DFT results

According to DFT (PBE), orthorhombic CuNdBaSe3 [Cmcm] has a formation energy of -1.6 eV per atom.
At the hybrid DFT (HSE06) level, orthorhombic BeSiO3 [Ibca] shows a calculated band-gap energy of 7.6 eV.
According to the learned potential PET-OMATPES, at its own relaxed structure and not DFT's, orthorhombic OsFeCeB6 [Imm2] has a MLIP-relaxed volume of 9.59 Å³/atom, an E_f (MLIP energies, MLIP-relaxed geometries) of -0.442 eV per atom and a ML-potential decomposition energy (negative if stable, all structures relaxed with the same potential) of 74 meV/atom.
According to DFT (r2SCAN), cubic Ir4ThEu [F-43m] has a rigidity modulus of 77 GPa and a tensile modulus of 205 GPa.
According to PET-OMat, Reuss's bound at 300 K (on a structure that the potential relaxed and DFT didn't), MnO [P63/mmc] has a K_R (300 K, MLIP) of 134 GPa. When MnO (Fm-3m) is measured, the bulk modulus is 154 GPa.
At the r²SCAN+rVV10 level, cubic CuK2IO6 [Fm-3m] shows a formation energy of -0.9 eV per atom.
At the r²SCAN+rVV10 level, tetragonal CoKAs [P4/nmm] shows a cell volume per atom of 25 Å³/atom.
According to DFT (r2SCAN), monoclinic MnNa2H2O [P21/c] has a calculated band-gap energy of 2.0 eV.
At the derived from r²SCAN and from the RPA on formation and cohesion (on PBE's orbitals) level, hexagonal ordered Cs0.5Li0.5NH2 [P6222] shows a RPA correction to E_form of 0.06 eV per atom.
According to DFT (PBE), orthorhombic Ir2Lu7Te2 [Imm2] has a cell volume per atom of 25 Å³/atom.
At the DFT (PBE) level, Cs2AlF5 [P4/mmm] shows a calculated minimum direct band gap of 5.85 eV.
At the r²SCAN+rVV10 level, tetragonal FeRbF3 [P4/mmm] shows a mass density of 4.62 g/cm3, an energy above the convex hull of competing phases of 8 meV/atom and an energy of cohesion of 4.40 eV per atom.
According to DFT (r2SCAN), tetragonal Sr2SO4F2 [I-42m] has a cell volume per atom of 15 Å³/atom.
According to DFT (PBE), YIr [P63/mmc] has a cell volume per atom of 23 Å³/atom. In the lab, YIr (Pm-3m) shows a volume of 19.65 Å³/atom (diffraction).
According to DFT (r2SCAN), cubic CoGeP [F-43m] has a calculated band-gap energy of 0.0 eV.
At the hybrid DFT (HSE06) level, CsGeF3 [R3m] shows a calculated minimum direct band gap of 4.90 eV.
According to r²SCAN+rVV10, tetragonal LiRbSiP2 [P4222] has a cell volume per atom of 23 Å³/atom.
At the DFT (r2SCAN) level, orthorhombic MnAs8Te [Cmc21] shows a calculated band-gap energy of 0.4 eV.
According to r²SCAN+U+rVV10, rhombohedral MoMnBr6 [R3] has a mass density of 4.69 g/cm3, an energy above the convex hull of competing phases of 35 meV/atom and an electronic DOS g(E_F) of 0.77 per eV per atom.
According to r²SCAN+U, orthorhombic MnLa3SrLiO8 [Amm2] has a mass density of 6.30 g/cm3 and an energy above the convex hull of competing phases of 5 meV/atom.
At the DFT (r2SCAN) level, tetragonal ordered YOBr0.5Cl0.5 [P4mm] shows a compression modulus of 34 GPa.
At the perturbation theory for the Raman spectrum (PBEsol, on vdW-DF-cx's modes) level, hexagonal SmLiS2 [P63mc] shows a Raman scattering efficiency of the strongest peak above 50 cm⁻¹ of 863.4 10⁻⁹ per cm and steradian, a total Raman scattering efficiency above 50 cm⁻¹ (excluding LO modes) of 1427.6 10⁻⁹ per cm and steradian and an integrated intensity of the strongest Raman mode normalized to the total spectral area of 60 %.
According to r²SCAN+rVV10, tetragonal FeSrSiO4 [I-4] has a formation energy of -2.7 eV per atom.
At the rev-vdW-DF2 level, Au2SnBr8 [C2/m] shows a mass density of 5.47 g/cm3 and an energy above the convex hull of competing phases of 74 meV/atom.
At the r²SCAN+rVV10 level, rhombohedral KZn2BO3Cl2 [R32] shows a formation energy of -2.1 eV per atom.
According to r²SCAN+rVV10, Ba3TeF4 [P4/mmm] has a cell volume per atom of 24 Å³/atom.
At the HSE06+D3 level, K3Cr4F12 [R-3] shows a net spin moment of 0.0 μB per atom.
According to DFT (PBE), orthorhombic MnCs2P2 [Ibam] has a formation energy of -0.4 eV per atom.
At the DD-r²SCANH with spin-orbit coupling level, tetragonal GaAgCs2Br6 [P4/mmm] shows a calculated band-gap energy of 1.6 eV.
According to DFT (PBE), monoclinic SnFeSe2 [P21/c] has a formation energy of -0.3 eV per atom.
At the r²SCAN+rVV10 level, tetragonal BaCsSb [P4/nmm] shows a mass density of 4.21 g/cm3, an energy above the convex hull of competing phases of 50 meV/atom and an energy of cohesion of 2.90 eV per atom.
At the r²SCAN+rVV10 level, tetragonal ordered RbI0.8Br0.2 [I4/m] shows a cell volume per atom of 47 Å³/atom.